Simulation summary

Crystal	Space group	System	Functional	Remark	Result	observed
orthorhombic germanium monoselenide	-	freestanding sheet, 1-layer	WC	-	ionization potential 4.62 eV	GeSe (orthorhombic layered, Pnma): ionisation energy 5.48 eV (XPS)
Ni₃Bi₄	C2/m, no. 12	(001) face, 10.9 Å thin film	r2SCAN+rVV10	doubtful: it includes the strain energy of another functional's geometry	surface energy 0.44 J/m²	-
SnGeSi3	R3m	neutral Ge vacancy (site 1 of 2), 30-atom cell	DFT (PBE)	-	density of states within about 0.4 eV of the Fermi level 0.211 states/eV per atom	-
TiPtS₄	P-3m1, no. 164	neutral point defect Ti_S (next to 3 Ti), 24-site supercell	DFT-LDA	-	density of states within about 0.4 eV of the Fermi level 0.580 states/eV per atom	-